LDA run on barium zinc oxide Ba2ZnO3 [P-3m1, no. 164] finished: average volume per atom = 16.0 Å^3/atom [experimental value: Ba2ZnO3 (C2/c): volume 17.36 Å³/atom (diffraction)]